Simulation summary

Within LAK, K2SiAsP (space group Ima2, No. 46) is found to have a calculated min. direct gap of 2.035 eV.
Within PBEsol, InSiP (space group R3m, No. 160) is found to have a C13 of 37.06 GPa, a C33 of 158.0 GPa, a C44 of 32.49 GPa, a Poisson's ratio (Voigt–Reuss–Hill average) of 0.271, a Vickers hardness (empirical model) of 5.933 GPa and a speed of sound (longitudinal, polycrystalline) of 5.514 km s⁻¹.
PdScLiGe (space group P-43m, No. 215) (biaxially strained by -1.5% in the (111) plane) was studied in PET-MAD-S 1.6 (machine-learned potential), where its strain energy equals 4.182 meV/atom and its mean in-plane normal stress in the tension-positive convention equals -2.770 GPa.
Within SevenNet-l3i5 (machine-learned potential), ZrHf (space group P-6m2, No. 187) (biaxially strained by +2% in the (0001) plane) (remark: without LO-TO splitting) is found to have a highest optical phonon frequency at Γ of 119 cm-1.
Within PBEsol, Al4Ni5Ge (space group P4/mmm, No. 123) (remark: without LO-TO splitting) is found to have a highest optical phonon frequency at Γ of 375 cm-1.
ZnSn2CdO4 (space group Imm2, No. 44) was studied in r2SCAN+D3(BJ), where its harmonic mean of the directional hole effective masses equals 0.623 m0.
Within HSE06, NiFeSi (space group P63/mmc, No. 194) is found to have a net magnetization of 1.03 μB/atom.
In2IrBa (space group Cmcm, No. 63) (P = 3 GPa) was studied in LDA, where its atomic volume equals 23.2 A^3/atom. Measurements on In2IrBa (Cmcm) at ambient pressure find a volume of 25.71 Å³/atom (diffraction).
MnFe (space group Pmma, No. 51) was studied in MACE-MPA-0 (machine-learned potential), where its formation energy from the elements equals -0.02 eV atom⁻¹.
NbTl2O3F (space group I4mm, No. 107) was studied in M06-2X (remark: doubtful: the k-points may have missed a band edge, or a crossing of bands), where its calculated electronic band gap equals 5.83 eV.
Ni3IrGe2 (space group P3m1, No. 156) was studied in optPBE-vdW (remark: doubtful: it includes the strain energy of another functional's geometry), where its formation energy from the elements equals -0.15 eV atom⁻¹.
Within r2SCAN+D3(BJ), TaW3Se8 (space group Imm2) is found to have an atomic volume of 20.9 A^3/atom.
Within r2SCAN+SOC, Cd2LaPt (space group Cmcm) is found to have a density of electronic states g(E) within roughly 0.2 eV on either side of the Fermi level of 0.396 states/eV per atom.
Within PET-OMat-S (machine-learned potential), Mn2TiSc (space group P4/mmm, No. 123) is found to have a C44 of 50.60 GPa, a Poisson's ratio (Voigt–Reuss–Hill average) of 0.296, a speed of sound (longitudinal, polycrystalline) of 5.511 km s⁻¹, a polycrystalline shear wave velocity of 2.967 km s⁻¹ and a Debye temperature from elastic constants of 398.0 K.
ZrMo2O8 (space group P-3m1) (-1% uniaxial strain along [11-20]) was studied in LDA, where its calculated min. direct gap equals 2.945 eV.
Within PET-OMat-S (machine-learned potential), Co5ZrHf4 (space group P4/mmm, No. 123) is found to have a formation energy from the elements of -0.38 eV atom⁻¹.
Within LDA, Cu3W (space group Immm, No. 71) (remark: doubtful: it includes the strain energy of another functional's geometry) is found to have a formation energy from the elements of 0.44 eV atom⁻¹.
C10H10O4S2 (space group P-1, No. 2) was studied in SCAN, where its harmonic mean of the directional hole effective masses equals 1.684 m0.
Within r2SCAN+rVV10, SbB3N4 (space group Cm, No. 8) (in the AlB3N4 lattice) is found to have a calculated electronic band gap of 0.75 eV.
Within rev-vdW-DF2, Sn4GeSSe9 (space group Cm, No. 8) is found to have a calculated electronic band gap of 0.18 eV.
Ru2Mg2O7 (space group Fd-3m, No. 227) was studied in r2SCAN, where its formation energy from the elements equals -1.64 eV atom⁻¹.
V2TaC2 (space group Immm, No. 71) was studied in PET-MAD-S 1.6 (machine-learned potential), where its formation energy from the elements equals -0.66 eV atom⁻¹.
Within r2SCAN, In3CdCo4 (space group P4/mmm, No. 123) is found to have a C33 of 213.7 GPa, a C44 of 95.77 GPa, a Poisson's ratio (Voigt–Reuss–Hill average) of 0.291, a speed of sound (longitudinal, polycrystalline) of 4.996 km s⁻¹, a polycrystalline shear wave velocity of 2.712 km s⁻¹ and a Debye temperature from elastic constants of 368.3 K.
AlGaPAs (space group Pmm2, No. 25) (P = 1.5 GPa) was studied in PBEsol (remark: without LO-TO splitting), where its highest optical phonon frequency at Γ equals 433 cm-1.